Simulation summary

Measurements on unstrained GaAs (zincblende, F-43m) find a hole mass of 0.45 m_e. PBE+D3(BJ) predicts that zinc blende gallium arsenide in F-43m ([110], [001] shear strain component = +1.5%) has a directionally averaged hole effective mass (harmonic mean) of 0.065 m_e, an energy difference ΔE with respect to the unstrained lattice of 0.876 meV atom⁻¹ and a stress in shear of 0.817 GPa.
GGA-PBE predicts that tetragonal ordered Cd₀.₇₅Zn₀.₂₅S in P-4m2 has a directionally averaged hole effective mass (harmonic mean) of 0.304 m_e.
rSCAN gives Y2AsPO8 in I-4m2 an E_form of -3.0 eV per atom.
Measurements on IrS2 (Pnma) find an optical gap of 0.9 eV (300 K, direct). GGA-PBEsol gives tetragonal iridium disulfide in P4₂/mnm a theoretical VBM–CBM gap of 0.0 eV.
r²SCAN predicts that bcc lithium metal has an average DOS within approximately ±0.4 eV of the Fermi level of 0.445 states/eV per atom.
PET-MAD-S 1.6 (machine-learned potential) gives trigonal ordered Ga₀.₇₅Al₀.₂₅N in P3m1 a volume per atom of 11 Å³/atom.
As measured, TiIrSb (F-43m) has an optical gap of 2.4 eV (diffuse reflectance). r²SCAN predicts that half-Heusler TiIrSb in F-43m has a theoretical VBM–CBM gap of 1.1 eV.
MACE-MPA-0 (machine-learned potential) predicts that hexagonal TiGe in P6₃/mmc has an E_form of -0.1 eV per atom.
LDA (VWN) gives rock salt scandium monoselenide an average DOS within approximately ±0.2 eV of the Fermi level of 0.592 states/eV per atom and a Fermi-surface average of vF of 6.700 10⁵ m/s.
PET-OMat-S (machine-learned potential) gives tetragonal NiIr₃ in P4/mmm (remark: without LO-TO splitting) a highest optical phonon frequency at Γ of 243 cm^-1.
Measurements on KBr (Fm-3m) find a bulk modulus of 14.8 GPa (NaCl structure, 298 K, adiabatic). GGA-PBEsol gives rock-salt KBr in Fm-3m a bulk modulus K of 16 GPa.
Measurements on unstrained AlP (zincblende, F-43m) find a zone-centre TO phonon of 54.62 meV (300 K). LDA gives zinc blende aluminum phosphide in F-43m (-0.8% (110) biaxial strain) (remark: without LO-TO splitting) a highest optical phonon frequency at Γ of 452 cm^-1.
r²SCAN predicts that CaSSe4 in Cmcm has a volume per atom of 31 Å³/atom.
GGA-PBEsol gives monoclinic NbMo₃ in P2/m a bulk modulus K of 256 GPa.
GGA-PBE predicts that tetragonal AlB₂N₂P in I-4m2 (+1.2% (001) biaxial strain) has a volume per atom of 10 Å³/atom.
Experimentally, unstrained ScCuS2 (P3m1) has a smallest direct gap of 2.3 eV (optical absorption). GLLB-SC predicts that ScCuS2 in P3m1 (+0.8% uniaxial strain along [0001]) has a theoretical direct band gap of 2.881 eV.
HSE06@PBE predicts that rhombohedral Ca₂PI in R-3m (-1.6% (11-20) biaxial strain) has a theoretical VBM–CBM gap of 2.3 eV.
In the lab, CdSe (P63mc) shows a linear thermal expansion coefficient of 2.45 10⁻⁶/K (wurtzite, along c, 300 K). GGA-PBEsol predicts that wurtzite CdSe in P63mc (remark: doubtful) has a linear thermal expansivity along c at 300 K of 2.518 10⁻⁶/K.
Measurements on Li2O (Fm-3m) at ambient pressure find a volume of 8.19 Å³/atom (diffraction). GGA-PBE predicts that antifluorite lithium oxide (pressurized to 10 GPa) has a volume per atom of 8 Å³/atom.
In experiments on unstrained InN (hexagonal, P63mc), a = 3.54, c = 5.705 Å and the density is 6.89 g/cm³. GGA-PBEsol gives wurtzite InN in P63mc (-1.5% biaxial strain in the (0001) plane) a unit cell dimension a of 3.478 Å, a lattice constant c of 5.771 Å, a crystal density of 7.077 g/cm^3, an average nearest-neighbor distance ⟨dNN⟩ of 2.138 Å, a shortest bond length from N to its first coordination sphere of 2.138 Å and a longest center-to-vertex distance in the N coordination polyhedron of 2.152 Å.
GGA-PBEsol predicts that rhombohedral YCu in R-3m has a unit cell dimension a of 4.844 Å, a lattice constant c of 5.930 Å, a crystal density of 6.304 g/cm^3, an average nearest-neighbor distance ⟨dNN⟩ of 2.965 Å and a mean interatomic distance between copper and its 8 nearest neighbouring atoms of 2.966 Å.
LDA predicts that cubic cerium dioxide (+2.25% biaxial (001) strain at constant perpendicular cell length) (remark: doubtful) has an average electron effective mass of 3.56 m_e.
GLLB-SC predicts that rhombohedral ordered GeS₀.₅Te₀.₅ in R3m (+0.5% (0001) biaxial strain) (remark: doubtful) has a directionally averaged hole effective mass (harmonic mean) of 0.154 m_e.
As measured, unstrained RuAl (Pm-3m) has a volume of 13.39 Å³/atom (diffraction). LDA gives CsCl-type ruthenium aluminide (under uniaxial strain of +1.6% in the [110] direction) a volume per atom of 13 Å³/atom.
MS2 predicts that tetragonal ordered Ge₀.₇₅Si₀.₂₅ in P-4m2 (+3% (001) biaxial strain) has a theoretical VBM–CBM gap of 0.4 eV.
As measured, CsCl (Pm-3m) has a shear modulus of 10.1 GPa (298 K, Hill average of single-crystal elastic constants, ultrasonic). As measured, CsCl (cubic, Pm-3m) has a Young's modulus of 25 GPa (polycrystal, 293 K) and a Poisson's ratio of 0.27 (293 K, polycrystal average from single-crystal data). PET-OMAD-S (machine-learned potential) gives rock-salt CsCl in Fm-3m a G_VRH of 6.56 GPa, a polycrystalline Young's modulus (Hill) of 17.12 GPa, a C11 of 33.13 GPa, a C12 of 5.31 GPa, a C44 of 3.76 GPa and a Voigt-Reuss-Hill Poisson ratio ν_VRH of 0.304.
r²SCAN predicts that trigonal Zr₂P₂S in P-3m1 has an E_form of -1.1 eV per atom.
Experiment gives unstrained ZnSe (F-43m) a volume of 22.55 Å³/atom (diffraction). Stillinger-Weber (force field) predicts that sphalerite zinc selenide (under uniaxial strain of -0.8% in the [001] direction) has a volume per atom of 23 Å³/atom.
GGA-PBEsol predicts that hexagonal KPbAs in P6₃/mmc has an average DOS within approximately ±0.2 eV of the Fermi level of 0.559 states/eV per atom.
GGA-PBEsol gives AlBNP in P3m1 (-1.5% uniaxial strain along [1-100]) an average strain perpendicular to the loading direction of 0.259 %.
GGA-PBEsol predicts that alpha-tantalum hemicarbide (pressurized to 9 GPa) has an average DOS within approximately ±0.2 eV of the Fermi level of 0.236 states/eV per atom, a G_VRH of 162.1 GPa, a polycrystalline Young's modulus (Hill) of 414.2 GPa, a C11 of 546.7 GPa, a C12 of 196.2 GPa and a C13 of 180.5 GPa.
In the lab, unstrained MgB2 (P6/mmm) shows a volume of 9.68 Å³/atom (diffraction). vdW-DF-cx gives AlB2-type magnesium diboride (under uniaxial strain of -0.8% in the [0001] direction) a volume per atom of 10 Å³/atom.